DFT results

trigonal HfPd$_{12}$Th$_{3}$ in P-3m1, neutral Th vacancy (VTh) (site 1 of 2), 32 atoms per supercell; PBEsol; density of states within about 0.4 eV of the Fermi energy 0.302 states/eV per atom
ε-NTa in P-62m, (10-10)-oriented surface, 15.1 Å slab; PBEsol; work function φ 3.91 eV [observed: NTa (phase not stated): work function 4.3 eV (film, approximate, gate metal)]
rhombohedral BiCsF$_{6}$ in R-3; LDA; V/N 16.5 Å^3/atom [observed: volume 18.78 Å³/atom (diffraction)]
orthorhombic As$_{2}$Ga$_{3}$InSb$_{2}$ in Amm2; PBE; theoretical density 5.254 g/cm³; mean nearest-neighbour distance 2.593 Å; unit cell dimension a 4.319 Å; cell parameter along the b axis 8.605 Å; c-axis length 12.20 Å; average distance between Sb and its 4 nearest neighbours 2.698 Å
tetragonal AlAs$_{3}$Ga$_{2}$ in I-4m2, (100)-oriented surface, 4.1 Å slab; LDA; ionization energy 5.41 eV
chalcopyrite AgInSe$_{2}$ in I-42d, substitutional Mg on the Ag site (MgAg), 1 in every 8 substituted; PBE; substitutional energy -1.36 eV
tetragonal N$_{2}$NbTi in I4$_{1}$/amd, (001)-oriented surface, 8.6 Å slab; PBEsol; surface energy σ 1.47 J/m²
InGa2N3 in P3m1, Pb substituting for In (site 1 of 2), 1 in 6; LDA; unit cell dimension a 3.263 Å; c-axis length 16.23 Å; average bond length at the dopant site (4 nearest neighbors) 2.162 Å; ΔV/V (per-atom volumes) 1.028 %
orthorhombic CuPdSn$_{2}$ in Pnnm, (010)-oriented surface, 14.1 Å slab; PBEsol; work function φ 4.33 eV
AuCu3Sn4 in C2/m, (010) surface, 8.4 Å film; r2SCAN (remark: doubtful: it includes the strain energy of another functional's geometry); surface energy σ 0.87 J/m²
SnSi7Ge8 in I-4m2, neutral Sn-on-Ge antisite (next to 3 Si and 1 Sn), 32-atom cell, from the pure elements; SevenNet-0+D3(BJ) (machine-learned potential); ΔE$_{f}$ 0.51 eV
tetragonal CdMg$_{2}$O$_{4}$Zn in P4mm, (110)-oriented surface, 11.0 Å slab; PBE0@PBE; calculated bandgap 3.22 eV
orthorhombic ordered Sn$_{0.5}$Ge$_{0.5}$O$_{2}$ in Cmmm, (010)-oriented surface, 6.6 Å slab; HSE06@PBE; electron affinity χ 6.39 eV
C, substitutional Li dopant (LiC) in a sheet, 1 in every 32 substituted; PW91 (remark: doubtful: the moment doesn't fit the electron count, so bands are partly filled on this k-mesh); calculated largest energy gap near the Fermi level 0.425 eV; calculated gap between the highest occupied and lowest unoccupied levels 0.000 eV
rhombohedral BiGa$_{2}$Sb in R3m, substitutional Te on the Bi site (TeBi), 14.3% Te-doped; optB86b-vdW; density of states within about 0.4 eV of the Fermi energy 0.132 states/eV per atom
trigonal SSe$_{3}$Te$_{2}$Zn$_{6}$ in P3m1, neutral Te vacancy (VTe) (site 2 of 2), 36-atom host supercell, chemical potentials taken from the elemental phases; PBE; ΔE$_{f}$ 2.47 eV